First-principles data

Q: What does DFT-PBE give for Mo substituting for Ta (next to 6 Si, 2 Ta and 4 W) in Ta2WTiSi4 (Pmm2) (1 in 8)?
A: The lattice parameter a is 3.003 Å, the lattice parameter b is 7.936 Å, the lattice constant c is 5.186 Å, the doped-site bond distance d$_{avg}$, averaged over the 12 nearest neighbours is 2.781 Å and the change in average atomic volume is -0.382 %.

Task: estimate the DFT-PBE result for B substituting for C in Zr2CN (R-3m) (25% B).
Answer: lattice parameter a 3.308 Å, lattice constant c 16.21 Å, doped-site bond distance d$_{avg}$, averaged over the 6 nearest neighbours 2.350 Å and change in average atomic volume 1.436 %

Task: estimate the DFT-PBEsol result for the point defect $\mathrm{Ga_{Zn}}$ (site 1 of 2) in ordered Mg$_{0.5}$Zn$_{0.5}$O (P3m1) (x_Ga = 25%).
Answer: lattice parameter a 3.290 Å, lattice constant c 10.31 Å, doped-site bond distance d$_{avg}$, averaged over the 4 nearest neighbours 1.971 Å and change in average atomic volume 1.843 %

Task: estimate the DFT-PBE result for ordered Zr$_{0.5}$Ti$_{0.5}$O$_{2}$ (Pmn2$_{1}$).
Answer: lattice parameter a 3.933 Å, lattice parameter b 6.281 Å, lattice constant c 9.355 Å, density 2.918 g/cm³, average distance from each atom to its closest neighbor 1.900 Å and shortest interatomic contact 1.803 Å
In experiments on Zr0.5Ti0.5O2 (orthorhombic, Pbcn), the density is 5.15 g/cm³ (theoretical density from unit cell).

Q: What does DFT-PBEsol give for a sheet of Bi2Te2Se?
A: The lattice parameter a is 4.264 Å, the average distance from each atom to its closest neighbor is 3.037 Å, the thickness between the outermost atoms is 7.203 Å and the average distance d$_{avg}$ from Se to the 6 nearest atoms is 3.073 Å.

Q: What does DFT-PBEsol give for P substituting for S (site 2 of 3) in a sheet of W2MoS3Se3 (1 in 9)?
A: The lattice parameter a is 3.214 Å, the lattice parameter b is 16.67 Å, the thickness between the outermost atoms is 3.425 Å, the doped-site bond distance d$_{avg}$, averaged over the 3 nearest neighbours is 2.414 Å and the relative change in area per atom is 0.347 %.

Q: What does DFT-PBEsol give for the point defect $\mathrm{Ag_{Pt}}$ (next to 4 Fe and 8 Ni) in Fe$_{4}$Pt$_{5}$Ni$_{7}$ (P$\bar{4}$m2) (x_Ag = 10%)?
A: The lattice parameter a is 3.661 Å, the lattice constant c is 14.71 Å, the doped-site bond distance d$_{avg}$, averaged over the 12 nearest neighbours is 2.596 Å and the change in average atomic volume is 0.402 %.

Task: estimate the DFT-r2SCAN result for ordered Ta$_{0.25}$Nb$_{0.75}$N (Cm).
Answer: lattice parameter a 7.699 Å, lattice parameter b 2.949 Å and lattice constant c 7.699 Å

Q: What does DFT-r2SCAN give for ZrSiO$_{4}$ (C2)?
A: The lattice parameter a is 9.606 Å, the lattice parameter b is 4.190 Å, the lattice constant c is 9.759 Å and the lattice parameter β (conventional cell) is 94.98 deg.

Q: What does DFT-PBEsol give for the point defect $\mathrm{Pb_{Sb}}$ in NbGeSb (P4/nmm) (1 out of 8)?
A: The lattice parameter a is 3.698 Å, the lattice constant c is 8.217 Å, the doped-site bond distance d$_{avg}$, averaged over the 9 nearest neighbours is 3.055 Å and the change in average atomic volume is 0.583 %.

Q: What does DFT-PBE give for Br substituting for Se (site 1 of 5) in MnZn4Se5 (R3m) (6.67% Br)?
A: The lattice parameter a is 4.058 Å, the lattice constant c is 50.22 Å, the doped-site bond distance d$_{avg}$, averaged over the 4 nearest neighbours is 2.731 Å and the change in average atomic volume is -0.281 %.

Task: estimate the DFT-r2SCAN result for Hf$_{2}$Zr$_{3}$NbN$_{6}$ (P2/m).
Answer: lattice parameter a 5.586 Å, lattice parameter b 3.204 Å and lattice constant c 7.830 Å

Q: What does DFT-PBE give for Se substituting for I in AgI (I-4m2) (under +3% of biaxial strain in the (001) plane, 1 in 16)?
A: The lattice parameter a is 4.827 Å, the lattice constant c is 6.185 Å, the doped-site bond distance d$_{avg}$, averaged over the 4 nearest neighbours is 2.569 Å and the change in average atomic volume is -2.039 %.

Q: What does PBE+D3(BJ) give for HfMoS$_{2}$Te$_{2}$ (P3m1)?
A: The lattice parameter a is 3.462 Å, the lattice constant c is 12.97 Å, the density is 7.324 g/cm³, the average distance from each atom to its closest neighbor is 2.585 Å and the average distance d$_{avg}$ from Hf to the 3 nearest atoms is 2.489 Å.

Q: What does DFT-r2SCAN give for the point defect $\mathrm{Pb_{In}}$ in CuAu-ordered CuInSe$_{2}$ (1 out of 8)?
A: The lattice parameter a is 4.158 Å, the lattice constant c is 5.778 Å, the doped-site bond distance d$_{avg}$, averaged over the 4 nearest neighbours is 2.826 Å and the change in average atomic volume is 1.606 %.

Task: estimate the DFT-PBEsol result for FeCo$_{6}$ (R$\bar{3}$).
Answer: lattice parameter a 6.501 Å, lattice constant c 6.022 Å, density 9.254 g/cm³, average distance from each atom to its closest neighbor 2.435 Å and average distance d$_{avg}$ from Fe to the 12 nearest atoms 2.466 Å

Q: What does DFT-PBE give for Pb substituting for In in GaInO3 (R3c) (25% Pb)?
A: The lattice parameter a is 5.379 Å, the lattice constant c is 14.04 Å, the doped-site bond distance d$_{avg}$, averaged over the 6 nearest neighbours is 2.356 Å and the change in average atomic volume is 2.236 %.

Q: What does DFT-PBE give for the point defect $\mathrm{Ca_{Lu}}$ in LuScB$_{2}$O$_{6}$ (R$\bar{3}$) (1 out of 4)?
A: The lattice parameter a is 4.892 Å, the lattice constant c is 16.06 Å, the doped-site bond distance d$_{avg}$, averaged over the 6 nearest neighbours is 2.370 Å and the change in average atomic volume is 1.355 %.

Q: What does DFT-PBEsol give for TaWGe$_{2}$Si$_{2}$ (Amm2)?
A: The lattice parameter a is 4.645 Å, the lattice parameter b is 4.647 Å, the lattice constant c is 8.129 Å, the density is 10.72 g/cm³, the average distance from each atom to its closest neighbor is 2.670 Å and the shortest interatomic contact is 2.668 Å.

Task: estimate the DFT-PBE result for α-Ti (P63/mmc).
Answer: lattice parameter a 2.933 Å, lattice constant c 4.643 Å, density 4.596 g/cm³, average distance from each atom to its closest neighbor 2.873 Å and average distance d$_{avg}$ from Ti to the 12 nearest atoms 2.903 Å
In experiments on it, a = 2.95, c = 4.683 Å (α, hcp, commercially pure) and the density is 4.51 g/cm³ (α, hcp, 293 K).

Task: estimate the DFT-r2SCAN result for ordered NiGe$_{0.125}$Si$_{0.875}$ (Cm).
Answer: lattice parameter a 11.21 Å, lattice parameter b 6.664 Å, lattice constant c 5.173 Å and lattice parameter β (conventional cell) 90.06 deg

Task: estimate the DFT-PBEsol result for hcp Zn (P63/mmc).
Answer: lattice parameter a 2.607 Å, density 7.712 g/cm³, average distance from each atom to its closest neighbor 2.607 Å and average distance d$_{avg}$ from Zn to the 12 nearest atoms 2.716 Å
Measurements on Zn (P63/mmc) find a = 2.659, c = 4.935 Å (η, hexagonal) and a density of 7.133 g/cm³ (at STP).

Task: estimate the DFT-PBE result for half-Heusler MnCoSb (F$\bar{4}$3m).
Answer: lattice parameter a 5.828 Å, density 7.905 g/cm³, average distance from each atom to its closest neighbor 2.524 Å and shortest interatomic contact 2.524 Å
Experiment gives MnCoSb (F-43m) a = 5.9 Å (cubic fluorite-like).

Task: estimate the DFT (LDA) result for Cu$_{2}$CdO$_{4}$ (I4$_{1}$/amd).
Answer: lattice parameter a 5.429 Å and lattice constant c 11.01 Å

Task: estimate the DFT (LDA) result for the point defect $\mathrm{N_{O}}$ (site 4 of 4) in Ru$_{3}$IrO$_{8}$ (P2/m) (x_N = 12.5%).
Answer: lattice parameter a 4.435 Å, lattice parameter b 3.073 Å, lattice constant c 8.917 Å, doped-site bond distance d$_{avg}$, averaged over the 3 nearest neighbours 1.899 Å and change in average atomic volume 0.307 %

Q: What does DFT-PBEsol give for the point defect $\mathrm{Ta_{V}}$ in VFeBi (F$\bar{4}$3m) (1 out of 8)?
A: The lattice parameter a is 5.879 Å, the doped-site bond distance d$_{avg}$, averaged over the 4 nearest neighbours is 2.562 Å and the change in average atomic volume is 1.109 %.

Q: What does DFT-PBEsol give for a (110) film of NiAl (with a thickness of about 10 Å)?
A: The lattice parameter a is 2.863 Å, the lattice parameter b is 4.049 Å, the average distance from each atom to its closest neighbor is 2.442 Å and the thickness between the outermost atoms is 8.260 Å.

Task: estimate the DFT-PBEsol result for Ta$_{3}$Ge$_{4}$Si$_{2}$ (C2).
Answer: lattice parameter a 8.465 Å, lattice parameter b 4.886 Å, lattice constant c 6.680 Å, density 10.69 g/cm³, average distance from each atom to its closest neighbor 2.606 Å and lattice parameter β (conventional cell) 90.14 deg

Q: What does DFT-PBEsol give for YbC$_{6}$ (P6$_{3}$/mmc)?
A: The lattice parameter a is 4.324 Å and the lattice constant c is 8.722 Å.
In the lab, it shows a = 4.32, c = 9.14 Å (stage-1 graphite intercalation compound, A-alpha-A-beta stacking).

Q: What does DFT-PBEsol give for ordered Mg$_{0.25}$Zn$_{0.75}$O (Pm)?
A: The lattice parameter a is 5.186 Å, the lattice parameter b is 3.251 Å, the lattice constant c is 5.601 Å, the density is 5.002 g/cm³, the average distance from each atom to its closest neighbor is 1.968 Å and the average distance d$_{avg}$ from Mg to the 4 nearest atoms is 1.968 Å.

Q: What does DFT-PBEsol give for Mg$_{3}$Zn$_{5}$S$_{4}$Se$_{4}$ (Pm)?
A: The lattice parameter a is 9.453 Å, the lattice parameter b is 3.955 Å and the lattice constant c is 9.455 Å.

Task: estimate the DFT-PBEsol result for a (111) film of Mo (with a thickness of about 10 Å).
Answer: lattice parameter a 4.427 Å, average distance from each atom to its closest neighbor 2.565 Å and thickness between the outermost atoms 8.511 Å